1. Cu16Zn8Sn7RuSe24S8 (P1): r²SCAN E_form -0.5 eV/atom
2. La3Cu28SiO48 (P1): r2SCAN+U volume per atom 10 Å³/atom
3. Si2ON2 (Cmc21): HSE06 with spin-orbit coupling where it matters, over all directions electron band mass 0.48 mₑ
4. α-WB, dilute-limit Ti incorporation: r²SCAN solution energy of Ti -2.50 eV, solution energy of Ti at the solubility limit -0.22 eV, volume change per Ti solute atom -0.6 Å^3
5. tetragonal BiIn₃Te₂ (I4/mmm), (110) surface: the study of adsorption in HSE06+D4 (starting from r2SCAN+rVV10's structures) adsorption energy E_ads of CO calculated using HSE06 with the D4 dispersion correction -0.14 eV
6. rhombohedral CaHfN₂ (R-3m): r²SCAN modulus of rigidity 141 GPa, Young's modulus 337 GPa
7. TiN, temperature: 1600: PET-MAD, by classical dynamics linear thermal expansivity α averaged over 300–1600 K in MD with a foundation potential 8.9 10⁻⁶/K
8. La3PaO7 (Cmcm): HSE magnetic moment per atom 0.0 μ_B/atom
9. orthorhombic MgAg₇Zn₄ (Cmmm), (100) surface: RPBE (remark: on (100), next to Ag and Mg) RPBE energy barrier for O₂ dissociation from the molecularly adsorbed state 0.35 eV, RPBE transition-state energy for O₂ dissociation -0.903 eV, RPBE energy of O₂ fragments coadsorbed on neighboring sites -3.01 eV
10. Y4AsTe3 (Cmmm), compare: mixture: PBEsol against the same mixture relaxed again ΔE vs. competing-phase mixture (PBEsol) 21 meV/atom
11. orthorhombic Gd₂In₃Sn₃ (Pmmm): r2SCAN+rVV10 maximum local magnetic moment 7.15 μB, spontaneous magnetization 0.00 T, absolute DOS spin polarization at E_F 0.00 %, energy of the lowest non-ferromagnetic order relative to the ferromagnetic state -33 meV per magnetic atom
12. tetragonal MnFe₈ (I4/mmm), (301) surface: r²SCAN γ_surf 2.4 J/m2
13. triclinic NdBO₃ (P-1): HSE (remark: 4f levels left out) theoretical band gap E_g 6.8 eV
14. tetragonal Zr₄AlGe₇ (I-4m2): r²SCAN crystal density 6.87 g cm⁻³, E_hull (compound itself excluded from the hull) -3 meV/atom, atomisation energy per atom 5.10 eV/atom, electronic DOS g(E_F) 0.19 per eV per atom
15. orthorhombic RbPbBr₃ (Pnma): DD-r2SCANH with spin-orbit coupling E_g^dir − E_g (DD-r2SCANH) 0.13 eV
16. orthorhombic CsMoN₂ (Pbcm), neutral N vacancy (V_N): r²SCAN ΔM_tot per vacancy 0.00 μB
17. monoclinic BaZnVF₇ (P2₁/c): r2SCAN+rVV10 volume per atom 13 Å³/atom
18. hexagonal WP (P-6m2): r²SCAN theoretical band gap E_g 0.0 eV [observed: WP (Pnma): band gap = 0 eV (a metal, no gap)]
19. tetragonal Ca₄Sb₂Te (I-42d), (100) surface: r2SCAN+rVV10 (remark: may be polar) γ_surf 0.9 J/m2
20. wurtzite-derived Zn2SbN3 (Cmc21): r²SCAN magnetic moment per atom 0.0 μ_B/atom
21. WTeSe (C2/m): r2SCAN+D4 interlayer sliding barrier 1.37 meV/Å^2, sliding energy barrier (higher value if there are two interlayer gaps) 1.37 meV/Å^2
22. orthorhombic TbNi₂In (Pmma): r²SCAN E_form -0.5 eV/atom
23. ScAsO3 (R3m): HSEsol theoretical band gap E_g 5.6 eV
24. orthorhombic Ac₂Sb₃O₉H₃ (Pnma): r²SCAN E_form -1.7 eV/atom
25. body-centered cubic Ag₃PO₄: r2SCANh E_form -1.3 eV/atom [observed: formation enthalpy = -1005 kJ/mol (298 K)]
26. Cu8In7VSe8S8 (C2): r2SCANh crystal density 5.20 g cm⁻³, E_hull (compound itself excluded from the hull) 28 meV/atom
27. rhombohedral BiCd₂AlO₆ (R3): r2SCAN+rVV10 modulus of rigidity 53 GPa, Young's modulus 142 GPa
28. trigonal Mg₄CdTe₅ (P3m1), Na substituting for Mg (Na_Mg): the study of a defect (r2SCAN+rVV10, against HSE06's band edges, with one trapped carrier's self-interaction removed) defect formation energy at mid-gap under the most favorable growth conditions 0.36 eV
29. cubic CoNiGa₂ (Fm-3m): r²SCAN E_form -0.3 eV/atom
30. orthorhombic In₃PTe₃ (Pmn2₁), (110) surface: the study of adsorption in HSE06+D4 (starting from r2SCAN+rVV10's structures) E_ads(H) from HSE06+D4 0.32 eV
31. monoclinic Ta₃Te₄S₂ (C2/m), (20-1) surface: r²SCAN γ_surf 0.0 J/m2
32. orthorhombic DyNiSn₄ (Cmmm): r²SCAN volume per atom 23 Å³/atom